Crystal; Symmetry; Case; lab value; Functional; Remark; Mean atomic volume [Å3/atom]
Cd1 Se4 Y2; P-6m2; under 1.5 GPa pressure; -; revPBE; -; 32.9
gamma-Ni; -; -; volume 10.94 Å³/atom (293 K, diffraction); CHGNet 0.3.0 (machine-learned potential); -; 10.7
Au4 Bi1 Pb1; F-43m; -1.6% isotropic strain within the (001) plane; -; MACE-MPA-0 (machine-learned potential); -; 22.3
F6 Li3 Mo1; Fm-3m; under 15 GPa pressure; -; MACE-MPA-0 (machine-learned potential); -; 11.1
Cd1 Mg1 O3 Zn1; P3m1; -; -; SevenNet-0 (machine-learned potential); -; 11.1
K1 La1 Si4; Pmmm; -; -; DFT-PBEsol; -; 24.4
Ge1 Si5; P3m1; -; -; DFT-r2SCAN; -; 20.5
Mg1 O3 Si1; C2/m; +2% isotropic strain within the (001) plane; unstrained Mg1 O3 Si1 (Pbca): volume 10.41 Å³/atom (diffraction); DFT-PBEsol; -; 9.4
FePbGeTaO6; F-43m; -; -; DFT-PBE; -; 12.8
As2 In3 P1; I-4m2; +3% isotropic strain within the (001) plane; -; SevenNet-l3i5 (machine-learned potential); -; 29.5
F3 Rb1 Ta1; Pm-3m; -; -; PBE+rVV10L; doubtful: a missing or small moment may come from starting with too little spin, or none; 16.3
PdAg7; Pmm2; -; -; DFT-PBE; -; 17.6
Al1 As5 Ga4; I-4; -; -; GFN1-xTB (tight binding); -; 23.5
Ba2 Ni1 P3 Sr1; Cmce; -; -; DFT-PBE; -; 28.1
MnFe2Ni; Pmmm; -; -; DFT-PBE; doubtful; 11.3
Ti2AlS4; Fd-3m; at 9 GPa; -; PET-OMat-S (machine-learned potential); -; 17.1